Formula & Symmetry & Method & Remark & Result & measured \\
\hline
AgHg2AsBr2 & I-42d & DFT (r2SCAN) & - & energy of formation -0.3 eV per atom & - \\
ScAuGe & P63mc & DFT (r2SCAN) & - & density 9.33 g/cm³; energy above competing phases -51 meV/atom; cohesive energy 4.56 eV/atom; states at Fermi level 0.14 per eV per atom & - \\
W$_2$MoTe$_2$Se$_4$ & Amm2 & r²SCAN+D4 & - & holes' least distance to the next band, among the states near their edge 0.00 eV; hole mass in the lightest direction 0.78 mₑ; hole mass in the heaviest direction 2.89 mₑ; holes' distance to the next band at their edge 0.03 eV; mean mass of the heavier carrier 1.15 mₑ & - \\
DyPdGa2 & Cmcm & DFT (r2SCAN) & - & density 9.31 g/cm³; energy above competing phases -27 meV/atom; states at Fermi level 0.39 per eV per atom & - \\
V2Be & I4/mmm & DFT-PBE & - & largest atomic moment 0.19 μB; magnetisation 0.00 T; size of the spin polarisation at Fermi level 0.0 %; lead of parallel spins over the best other order -2 meV per magnetic atom & - \\
CaB2O3F2 & C2 & DFT (r2SCAN) & - & volume 9 Å³ per atom & - \\
MoCoB & Pnma & PBEsol, Reuss's bound at 300 K & - & Reuss bulk modulus at 300 K by PBEsol 320.6 GPa & - \\
YAgS$_2$ & R$\bar{3}$m & r²SCAN, of the electrons alone, at long wavelengths & - & birefringence 0.122; refractive index 2.624 & - \\
SrYTl$_2$ & Fm$\bar{3}$m & anisotropic Eliashberg theory in PBEsol & - & superconducting temperature by anisotropic Eliashberg theory 0.6 K & - \\
K$_9$Ca$_3$Rh$_4$Si$_4$ & P4/nmm & DFT (r2SCAN) & - & energy of formation -0.5 eV per atom & - \\
Rb$_2$P$_2$S$_6$ & Immm & HSE06+D3 & - & theoretical band gap 2.7 eV & - \\
HTeO$_2$F & P2$_1$2$_1$2$_1$ & r²SCAN+D4 & - & energy of formation -1.4 eV per atom & - \\
Hf2TaN4 & Cmmm & DFT-PBE & - & net moment 0.0 μB per atom & - \\
TaW$_2$Tc & F$\bar{4}$3m & DFT (r2SCAN) & - & net moment 0.0 μB per atom & - \\
AgCdScI$_6$ & P312 & r²SCAN+rVV10 & - & energy of formation -0.9 eV per atom & - \\
BeAlWN$_3$ & P3m1 & DFT (r2SCAN) & - & net moment 0.0 μB per atom & - \\
lithium calcium silicate (Li$_2$CaSiO$_4$) & I$\bar{4}$2m & BEEF-vdW & - & energy of formation -2.7 eV per atom & - \\
strontium plumbate (SrPbO$_3$) & Cmcm & DFT (r2SCAN) & - & energy of formation -1.9 eV per atom & SrPbO3 (Pnma): formation enthalpy = -949.4 kJ/mol (powder, 298.15 K, isoperibol solution calorimetry in 6M HCl) \\
ordered CaHf$_{0.5}$Ti$_{0.5}$N$_2$ & Pmm2 & r²SCAN+rVV10 with independent particles and HSE06's gap, at 589 nm & - & birefringence at 589 nm, if that lies below the direct gap 0.131; refractive index at 589 nm, if that lies below the direct gap 2.78 & - \\
LaTiNbO$_6$ & Cm & DFT (r2SCAN) & - & net moment 0.0 μB per atom & - \\
Ba$_2$SnBrF$_5$ & P4mm & DFT (r2SCAN) & - & density 5.21 g/cm³; energy above competing phases 3 meV/atom; cohesive energy 4.82 eV/atom & - \\
anti-K2NiF4-type Sr$_4$P$_2$O & - & DD-RSH-CAM with spin-orbit coupling & - & theoretical band gap 2.2 eV & - \\
P3NSe3 & R3 & r²SCAN+rVV10 & - & theoretical band gap 1.7 eV & - \\
NaZn2Cl5 & P21 & DFT (r2SCAN) & - & electronic permittivity 2.71 & - \\
LiPbTb3Te3 & Pm-3m & DFT (r2SCAN) & 4f moments left out & net moment 0.0 μB per atom & - \\
Hf$_2$NS & P6$_3$/mmc & DFT (r2SCAN) & - & net moment 0.0 μB per atom & - \\
Na$_2$CdSiSe$_4$ & I$\bar{4}$2m & r²SCAN+rVV10 & - & volume 23 Å³ per atom & - \\
stannous sulfate (SnSO$_4$) & Pnma & r²SCAN+rVV10 & - & energy of formation -1.5 eV per atom & formation enthalpy = -887 kJ/mol (298.15 K) \\
antimony telluroiodide (SbTeI) & P3m1 & r²SCAN+rVV10 & - & net moment 0.0 μB per atom & - \\
TiMoB$_2$ & Pmc2$_1$ & DFT-PBE & - & energy of formation -0.8 eV per atom & - \\
Li2PrBr3 & R3m & DFT (r2SCAN) & - & volume 23 Å³ per atom & - \\
CaRhIn$_2$ & Cmcm & r²SCAN, for the best-conducting or the mean polarisation & above a zero of ε1 at 2.57 eV that is too damped to count & energy of the lowest plasmon for the best-conducting or the mean polarisation 12.08 eV & - \\